| formula | space group | system | functional | remark | result | experiment |
|---|---|---|---|---|---|---|
| cadmium zinc sulfide CdZn2S3 | P3m1 | under uniaxial strain of -3.6% in the [1-100] direction, other dimensions fixed | TPSS | - | theoretical smallest direct gap 1.506 eV | - |
| GaInBN3 | P3m1 | - | MACE-MPA-0 (machine-learned potential) | - | volume 10.9 Å³ per atom | - |
| Ta3Al2C3Si2 | R3m | - | DFT (PBEsol) | - | density of states within about 0.2 eV of the Fermi level 0.230 states/eV per atom | - |
| ordered W0.5Mo0.5O3 | I4/mmm | - | MACE-MPA-0 (machine-learned potential) | - | volume 14.3 Å³ per atom | - |
| Cd2PbGeAs4 | I-4 | - | WC | without LO-TO splitting | top optical phonon 253 cm⁻¹ | - |
| PbSiGe2 | R3m | +2.4% axial strain in the [0001] direction | WC | - | density of states within about 0.2 eV of the Fermi level 0.168 states/eV per atom; mean Fermi velocity 6.655 10⁵ m/s | - |
| Rb-Ag compound Rb5Ag3 | P3m1 | - | RPBE | - | density of states within about 0.2 eV of the Fermi level 0.400 states/eV per atom | - |
| silica (SiO2) | P6_222 | external pressure of 5 GPa | non-SCC DFTB (tight binding) | - | volume 12.6 Å³ per atom | SiO2 (P6222) at ambient pressure: volume 13.23 Å³/atom (diffraction) |
| GaInAsSb | P3m1 | - | PBE+D3 | - | lowest optical phonon at the zone centre (negative if imaginary) 37.89 cm⁻¹ | - |
| BaSrZrGeO6 | F-43m | - | rigid-ion Morse (force field) | - | volume 13.0 Å³ per atom | - |
| A-lanthana | - | +3% (0001) biaxial strain | DFT (PBEsol) | - | hole mass (harmonic mean over directions) 1.642 m_e; energy relative to the unstrained cell 18.80 meV/atom; mean in-plane stress, positive in tension 6.142 GPa | - |
| α-tin | - | - | r2SCAN meta-GGA | without LO-TO splitting | top optical phonon 189 cm⁻¹ | Sn (diamond cubic (alpha-Sn), Fd-3m): highest zone-centre phonon 198 cm⁻¹ (film, 300 K, Raman spectroscopy) |
| PbFeCO2 | P4/mmm | - | rev-vdW-DF2 | - | energy of formation -0.17 eV per atom | - |
| cobalt platinum nickel arsenide Co2PtNiAs2 | P-62m | - | PET-OMat-S (machine-learned potential) | - | volume 13.3 Å³ per atom | - |
| NbPtSe2Te2 | P2/m | - | DFT (PBE) | doubtful: it includes the strain energy of another functional's geometry | energy of formation -0.37 eV per atom | - |
| LaTiO2S | P4/mmm | - | DFT (PBE) | - | lowest optical phonon at the zone centre (negative if imaginary) -127.8 cm⁻¹ | - |
| TiMo3CN3 | P3m1 | +2.25% shear strain between [1-100] and [0001] | MS2 | - | density of states within about 0.2 eV of the Fermi level 0.311 states/eV per atom | - |
| Cu-Al-Bi compound Cu6AlBi | Pmm2 | - | r2SCAN meta-GGA | - | theoretical band gap 0.00 eV | - |
| Cu-Sn compound CuSn3 | C2/m | external pressure of 2 GPa | PET-OMat-S (machine-learned potential) | doubtful: it relaxed to a cell whose proportions differ from the given one's by over 8% | volume 23.0 Å³ per atom | - |
| Au-Cu compound AuCu2 | P-3m1 | - | DFT-LDA | - | density of states within about 0.2 eV of the Fermi level 0.299 states/eV per atom; mean Fermi velocity 10.63 10⁵ m/s | - |
| Sc2InYN4 | Cmmm | - | DFT (PBE) | - | mean electron mass 0.30 electron masses | - |
| ordered In0.25Ga0.5Al0.25P | Cm | +1% (010) biaxial strain | GFN1-xTB (tight binding) | - | energy relative to the unstrained cell 1.934 meV/atom; mean in-plane stress, positive in tension 1.345 GPa | - |
| zirconium niobium molybdenum nitride ZrNbMoN3 | P2_1/m | +2% axial strain in the [001] direction | MACE-MPA-0 (machine-learned potential) | doubtful: it relaxed to a cell whose proportions differ from the given one's by over 8% | volume 11.3 Å³ per atom | - |
| lithium silver chloride Li5AgCl6 | P-3m1 | - | PET-MAD-S 1.6 (machine-learned potential) | - | energy of formation -1.84 eV per atom | - |
| La4N2O3 | Pnnm | - | MACE-MPA-0+D3(BJ) (machine-learned potential) | - | lowest optical phonon at the zone centre (negative if imaginary) 18.45 cm⁻¹ | - |
| ScB5N6 | R32 | - | DFT-LDA | - | mean electron mass 0.67 electron masses | - |
| Ge2InSbTe5 | P3m1 | -0.8% uniaxial strain along [1-100] | rev-vdW-DF2 | - | density of states within about 0.2 eV of the Fermi level 0.330 states/eV per atom; energy relative to the unstrained cell 0.295 meV/atom; uniaxial stress, positive in tension -0.362 GPa | - |
| wurtzite SiGe | P63mc | at 2 GPa | GW (G₀W₀@PBEsol) | - | theoretical smallest direct gap 1.137 eV | - |
| HgBiSe2S | - | two-dimensional (2D) nanosheet | DFT (PBE) | - | electron affinity 4.46 eV | - |
| lithium nickel platinum oxide LiNiPtO4 | Pmc2_1 | - | r2SCAN meta-GGA | - | largest spin moment on one atom 1.450 μB | - |
| rock-salt sodium chloride | Fm-3m | - | DFT-LDA | - | mean electron mass 0.37 electron masses | - |
| Ba-Pb compound BaPb3 | Pm-3m | - | AM05 | - | energy of formation -0.44 eV per atom | BaPb3 (R-3m): formation enthalpy -42 kcal/mol (298 K) |